Computed values

Task: estimate the MACE-MPA-0 (machine-learned potential) result for SrPbHf2O6 (Imm2, no. 44).
Answer: cell volume per atom 14 Å³ per atom

Task: estimate the r2SCANh result for CaSeO3 (P21/c) (+0.75% biaxial strain in the (010) plane).
Answer: theoretical smallest direct gap 5.796 eV

Task: estimate the HSE06 result for Ga3Al4P6Sb (R3m, no. 160) (fixed Ga3Al4P6As cell).
Answer: theoretical smallest direct gap 0.916 eV

In experiments on AgAlSe2 (chalcopyrite, I-42d), the density is 5.07 g/cm³ (X-ray).
Task: estimate the r²SCAN result for AgAlSe2 (P-4m2, no. 115).
Answer: crystal density 4.953 g/cm³ and mean NN distance 2.471 Å

When CuFeO2 (R-3m) is measured, the ordered moment is 4.4 μB (for Fe, by neutron diffraction).
Task: estimate the GGA-PBEsol result for CuFeO2 (P63/mmc, no. 194) (90° spiral spin structure).
Answer: maximum spin magnetic moment on a single atom 1.013 μ_B and relative energy ΔE (FM start = 0) 4.351 meV per Fe atom

Task: estimate the LDA result for TiMnPdCd (Pmmm, no. 47) (remark: doubtful).
Answer: electronic DOS in a window of about ±0.2 eV centered on the Fermi energy 0.816 states/eV per atom, average band velocity magnitude at E_F 2.522 10⁵ m/s, spin polarization near the Fermi level -62.43 % and maximum spin magnetic moment on a single atom 2.189 μ_B

Q: What does HSEsol give for NaHoO2 (R-3m)?
A: The maximum spin magnetic moment on a single atom is 3.954 μ_B.

As measured, Zn3As2 (Pn-3m) has a volume of 19.61 Å³/atom (diffraction).
Task: estimate the r²SCAN result for Zn3As2 (R-3c).
Answer: cell volume per atom 19 Å³ per atom

Q: What does r²SCAN give for HgCd3S4 (R3m) (on the lattice of HgZn3S4)?
A: The theoretical energy band gap is 1.2 eV.

Task: estimate the vdW-DF2 result for ScRuZn5 (P4/mmm, no. 123) (fixed ScRuAl5 cell).
Answer: electronic DOS in a window of about ±0.2 eV centered on the Fermi energy 0.712 states/eV per atom

Task: estimate the GGA-PBEsol result for Mn4C (Pm-3m, no. 221) (fixed Mn4N cell) (remark: doubtful).
Answer: elastic modulus C44 145.0 GPa, maximum spin magnetic moment on a single atom 3.002 μ_B, polycrystalline Poisson's ratio ν (Hill average) 0.214, polycrystalline longitudinal sound velocity 8.085 km s⁻¹, shear sound speed (polycrystalline) 4.875 km s⁻¹ and Debye temperature (elastic) 744.7 K

Q: What does GGA-PBEsol give for Ca3Y3As2PS3 (Cm)?
A: The cell volume per atom is 23 Å³ per atom.

Q: What does optB88-vdW give for ScPt6Ag (P4/mmm, no. 123)?
A: The electronic DOS in a window of about ±0.2 eV centered on the Fermi energy is 0.954 states/eV per atom.

Q: What does GGA-PBEsol give for AlGa3AsSb3 (P3m1, no. 156)?
A: The theoretical energy band gap is 0.0 eV.

Q: What does r²SCAN give for SrCdS2O8 (R-3, no. 148)?
A: The crystal density is 4.325 g/cm³, the mean NN distance is 1.656 Å, the length of lattice vector a is 4.913 Å, the cell parameter along the c axis is 21.60 Å and the average Cd-site bond length (6 nearest neighbors) is 2.309 Å.

Q: What does OFR2 give for 6R-TaSe2 (pressurized to 1.5 GPa)?
A: The electronic DOS in a window of about ±0.2 eV centered on the Fermi energy is 0.608 states/eV per atom.

Q: What does CHGNet 0.3.0 (machine-learned potential) give for CoMn2NbO6 (P1)?
A: The bulk modulus is 102 GPa.

Q: What does MS1 give for TaTcIrAl (P4/nmm, no. 129)?
A: The relative energy E_rel (reference: F-43m ordering) is 29.73 meV/atom.

Task: estimate the SCAN result for HfPd2NiGe2 (P-4m2).
Answer: theoretical energy band gap 0.0 eV

Task: estimate the GGA-PBEsol result for Hg4SSe2Te (P-4m2, no. 115).
Answer: bulk modulus 51 GPa

Task: estimate the GGA-PBEsol result for RbMgInTe2 (Cmme).
Answer: heat of formation -0.6 eV per atom

Q: What does WC give for FeRhPd2 (P4/mmm, no. 123)?
A: The electronic DOS in a window of about ±0.2 eV centered on the Fermi energy is 0.902 states/eV per atom, the average band velocity magnitude at E_F is 3.401 10⁵ m/s, the spin polarization near the Fermi level is -4.06 % and the maximum spin magnetic moment on a single atom is 3.209 μ_B.

Task: estimate the SevenNet-0 (machine-learned potential) result for V4Pt3Co (P4/mmm).
Answer: elastic modulus C11 246.9 GPa, elastic modulus C12 282.7 GPa, elastic modulus C13 197.9 GPa, elastic modulus C33 417.0 GPa and elastic modulus C44 61.73 GPa

Task: estimate the r²SCAN result for NiPd5Si3 (I-4m2) (-1.5% uniaxial strain along [100], other dimensions held).
Answer: mean NN distance 2.396 Å, d_min(Si–first shell) 2.356 Å and longest Si–X distance (X = first-shell neighbor) 2.495 Å